With PBE+U, we obtain for Ni2AlAsO6 in Cmcm, no. 63 a unit-cell edge length a of 8.001 angstrom, a lattice parameter b of 12.26 angstrom and a c-axis lattice parameter of 5.318 angstrom.
With RPBE, we obtain for Fe2CuNi5 in Pmmm (+1% biaxial strain in the (001) plane) a density of states within about 0.2 eV of the Fermi energy of 0.735 states/eV per atom, a near-EF spin polarization of -52.75 % and a largest atomic spin magnetic moment of 2.956 μ_B.
Calculations on Li2Mn3C2 in Pbam with DFT-PBE yield a total magnetic moment per atom of 0.6 μ_B/atom.
Calculations on In8P5As3 in Pm, no. 6 with PBE+D3(BJ) yield a volume of 27 Å^3/atom.
With DFT (LDA), we obtain for FeNbSe4 in P-6m2, no. 187 (+1.5% uniaxial strain along [11-20]) a density of states within about 0.2 eV of the Fermi energy of 0.726 states/eV per atom, a near-EF spin polarization of -15.46 % and a largest atomic spin magnetic moment of 1.539 μ_B.
Calculations on cubic HfO2 in Fm-3m (at 4 GPa) with DFT-PBEsol yield a volume of 10 Å^3/atom. When HfO2 (Fm-3m) at ambient pressure is measured, the volume is 11.15 Å³/atom (diffraction).
With DFT-HSE06, we obtain for hafnium titanate in Cm, no. 8 a calculated energy gap of 4.7 eV. Experimentally, HfTiO4 (orthorhombic, Pbcn) has an optical gap of 3.42 eV (nanostructure, nanocrystalline sputtered film, allowed indirect transition, optical transmission).
Calculations on KSrCO3F in P-6m2, no. 187 (+2% biaxial strain in the (0001) plane) with DFT-PBE yield a volume of 17 Å^3/atom. Experiment gives unstrained KSrCO3F (P-6m2) a volume of 16.07 Å³/atom (293 K, diffraction).
Calculations on SnCO4 in I-4 (+2.4% biaxial strain in the (001) plane, other dimensions held) with GW (G₀W₀@PBE) yield a calculated smallest direct gap of 5.206 eV.
With DFT-PBE, we obtain for CoNi3B2 in Fmm2, no. 42 (+3% uniaxial strain along [001], other dimensions held) a total magnetic moment per atom of 0.2 μ_B/atom.
Calculations on InGaN2 in P3m1, no. 156 (+3% shear strain between [11-20] and [1-100]) with DFT-PBE (remark: doubtful: the gap is so narrow that the bands may be crossed or inverted) yield a calculated energy gap of 0.1 eV. In experiments on In0.5Ga0.5N (alloy, wurtzite, P63mc), the band gap is 1.75 eV (film, 295 K, optical absorption).
With DFT-HSE06, we obtain for a 2D form of As4Se3S3 (+2% uniaxial strain along a shortest lattice vector) (remark: doubtful) an EA of 3.3 eV.
With DFT-PBEsol, we obtain for SnWO5 in Pm (+1.6% biaxial strain in the (001) plane) a volume of 14 Å^3/atom.
With PBE+D3(BJ), we obtain for SnZrNb2S8 in P3m1, no. 156 (+1.6% biaxial strain in the (0001) plane) a lattice strain perpendicular to the (0001) planes of -0.752 %.
With SevenNet-l3i5 (machine-learned potential), we obtain for LiBTe2 in P3m1, no. 156 a formation enthalpy of -0.1 eV atom⁻¹.
With WC, we obtain for MnCo2NiAl4 in Cmmm, no. 65 (Cmmm order with 43% unlike pairs) (remark: doubtful: it includes the strain energy of another functional's geometry) an energy relative to the Pmmm ordering of 5.134 meV/atom.
Calculations on PtCu5 in C2/m with DFT-PBEsol yield a density of states within about 0.2 eV of the Fermi energy of 0.323 states/eV per atom.
With DFT-r2SCAN, we obtain for KCd4P3 in R-3m, no. 166 (remark: without LO-TO splitting) a top zone-centre optical mode of 270 cm⁻¹.
With EAM (force field), we obtain for CoAg in R-3m, no. 166 (at 6 GPa) a volume of 14 Å^3/atom.
Calculations on Pt3Zn3Sb2 in Pmm2, no. 25 (at 8 GPa) with DFT-PBEsol yield a density of states within about 0.2 eV of the Fermi energy of 0.379 states/eV per atom.
With PBE+SOC, we obtain for In2PAs in P-4m2 (+2% biaxial strain in the (100) plane, other dimensions held) a calculated energy gap of 0.0 eV.
With GFN1-xTB (tight binding), we obtain for TiRu3O8 in P2/m, no. 10 (-2% biaxial strain in the (001) plane) a volume of 10 Å^3/atom.
Calculations on Cd4Hg2STe5 in P3m1, no. 156 with MACE-MPA-0 (machine-learned potential) (remark: without LO-TO splitting) yield a top zone-centre optical mode of 237 cm⁻¹.
Calculations on SnGeC12 in R3m, no. 160 with GFN1-xTB (tight binding) yield a volume of 7 Å^3/atom.
Calculations on calcium manganite in I4/mcm, no. 140 with DFT-PBEsol yield a largest atomic spin magnetic moment of 2.484 μ_B. In the lab, CaMnO3 (perovskite, Pnma) shows an ordered moment of 2.7 μB (for Mn, 97% of Mn as Mn4+).
Calculations on W2V2Se3Te5 in P3m1, no. 156 (spins alternating (0001) planes) with DFT-PBE yield a total magnetic moment per atom of 0.0 μ_B/atom.
Calculations on a sheet of Sb2Te3 with DFT-PBE yield an avg. NN distance rNN of 2.929 angstrom, an out-of-plane distance between the outermost atoms of 6.518 angstrom, a unit-cell edge length a of 4.296 angstrom, a lattice parameter b of 10.78 angstrom and an average distance from the Te site to its first coordination shell of 3.099 angstrom.
With r²SCAN+rVV10, we obtain for BiTiO3 in R3m, no. 160 a density of states within about 0.4 eV of the Fermi energy of 0.542 states/eV per atom.
With DFT-PBE, we obtain for CaHoPd2 in Fm-3m (-1.5% biaxial strain in the (001) plane) (remark: not the ground state; doubtful) a density of states at the Fermi level of 7.615 states/eV per atom.
Calculations on beta-cobalt with DFT-PBEsol yield a bulk elastic modulus of 248 GPa. Experiment gives it a bulk modulus of 182 GPa (300 K).
With r²SCAN+D3(BJ), we obtain for Mo4Se5S3 in Cm, no. 8 (+1% uniaxial strain along [010], other dimensions held) an avg. NN distance rNN of 2.453 angstrom, a shortest Mo nearest-neighbour distance of 2.398 angstrom and a first-shell Mo bond distance (max.) of 2.535 angstrom.
With MACE-MPA-0 (machine-learned potential), we obtain for Co2Ni3Si10 in R-3m a volume of 13 Å^3/atom.